Calculated properties

| compound | space group | system | functional | remark | result | experiment |
|---|---|---|---|---|---|---|
| (11-20) ordered W$_{0.5}$Mo$_{0.5}$N surface | P3m1, no. 156 | 8.7 Å film | PET-MAD-S 1.6 (machine-learned potential) | - | surface energy 1.34 J/m2 | - |
| ZnSiO$_3$ | Imm2, no. 44 | O-site N (site 4 of 4), 16.7% N | r2SCAN+D4 | - | net spin moment of the cell 1 μB; largest spin moment on one atom 0.538 μB | - |
| ordered Al$_{0.25}$Ga$_{0.75}$As | Pm-3m, no. 221 | - | r2SCAN | - | bulk modulus 86 GPa | - |
| WMoS2Se2 | P-6m2 | Nb substituting for Mo, 1 in 4 | LDA | - | calculated widest gap near the Fermi level 0.587 eV; calculated gap between filled and empty levels 0.000 eV | WMoS2Se2 (alloy, P63/mmc): optical gap 1.74 eV (nanostructure, UV-Vis absorbance) |
| TaSiC2 | P3m1 | - | PBE | - | bulk modulus 197 GPa | - |
| Al$_5$GaPAs$_2$Sb$_3$ | Pm, no. 6 | - | PET-OMat-S (machine-learned potential) | - | shear modulus (Hill average) 33.90 GPa; Young's modulus (Hill average) 84.87 GPa; highest zone-centre vibration of the computed cell 396.5 cm⁻¹; energy of mixing from Ga6PAs2Sb3 and Al6PAs2Sb3 in the Pm structure 9.848 meV/atom; Poisson's ratio (Hill average) 0.252; Vickers hardness (empirical estimate) 5.119 GPa | - |
| alpha-GeS | - | - | SevenNet-0 (machine-learned potential) | doubtful: it includes the strain energy of another functional's geometry | formation energy -0.27 eV/atom | formation enthalpy -69 kJ/mol (298 K) |
| BaSrNiWO$_6$ | F-43m, no. 216 | Ba-site La, 1 in 4 | PBEsol | - | net spin moment of the cell 7 μB; largest spin moment on one atom 1.440 μB | - |
| PtCdAl$_4$ | R-3m, no. 166 | - | PET-OMat-S (machine-learned potential) | - | elastic constant C44 28.71 GPa; Poisson's ratio (Hill average) 0.361; longitudinal speed of sound in a polycrystal 4.485 km/s; transverse speed of sound in a polycrystal 2.090 km/s; elastic Debye temperature 261.4 K | - |
| NiPdPt$_4$Ge$_3$ | Pm, no. 6 | - | SevenNet-l3i5 (machine-learned potential) | doubtful: the cell and its end members may not have kept one structure | energy of mixing from Pd2Pt4Ge3 and Ni2Pt4Ge3 in the Amm2 structure -2.947 meV/atom | - |
| Li2FeCoP2 | P-4m2 | Ni substituting for Li, 1 in 8 | PBE | - | substitution energy 0.77 eV | - |
| CsAg2I3 | Cmcm | neutral Cs interstitial, 24-atom cell | PBEsol | - | largest shift of a host atom 2.359 Å | - |
| 2H-SnS$_2$ | - | Sn-site Sb, under -2.4% of biaxial strain in the (0001) plane, 1 in 9 | PBE+D3(BJ) | doubtful | net spin moment of the cell 0.480 μB; largest spin moment on one atom 0.067 μB | - |
| Ir$_3$In | Pm-3m, no. 221 | In-site Zn, 1 in 8 | r2SCAN | - | substitution energy -0.06 eV | - |
| AgZr2 | I4/mmm | - | PBE+D2 | - | calculated band gap 0.00 eV | - |
| (110) TiTaSi$_4$ surface | F222, no. 22 | 8.3 Å film | PBEsol | - | density of states within about 0.2 eV of the Fermi level 0.534 states/eV per atom | - |
| PtFeCo$_3$Ni$_3$ | P4mm, no. 99 | Co-site Cu (next to 4 Co, 4 Fe and 4 Ni), under -1.5% of biaxial strain in the (001) plane, 8.33% Cu | PBE | - | density of states within about 0.4 eV of the Fermi level 1.097 states/eV per atom; spin polarisation near the Fermi level -54.93 %; net spin moment of the cell 38.31 μB; largest spin moment on one atom 2.746 μB | - |
| BiSb3S3Te3 | - | Mg substituting for Sb (site 2 of 3) in a sheet, 1 in 6 | r2SCAN | doubtful | work function 5.59 eV | - |
| (001) rock-salt PbTe surface | - | 16.1 Å film | PBEsol | - | surface energy 0.25 J/m2 | - |
| Sc2GaN3 | P-3m1 | - | PBE | - | lattice constant a 3.161 Å; lattice constant c 7.588 Å; density 5.100 g/cm³; mean distance to the nearest neighbour 2.210 Å; shortest distance between two atoms 2.183 Å | - |
| MgBr$_2$ | - | isolated sheet | PBEsol | - | lattice constant a 3.812 Å; mean distance to the nearest neighbour 2.666 Å; height between the outermost atoms 3.009 Å; mean distance from Br to its 3 nearest neighbours 2.666 Å | - |
| ScFeCl$_6$ | R3, no. 146 | - | LDA | doubtful | electron effective mass 3.38 m_e | - |
| Al$_2$In$_2$Sb$_3$N | Cmm2, no. 35 | - | PBEsol | doubtful: this method may have relaxed the cell to another structure than the given one | density of states within about 0.4 eV of the Fermi level 0.271 states/eV per atom | - |
| (010) YCN surface | C2/m, no. 12 | 3.7 Å film | HSE06 | - | calculated smallest direct gap 0.864 eV | - |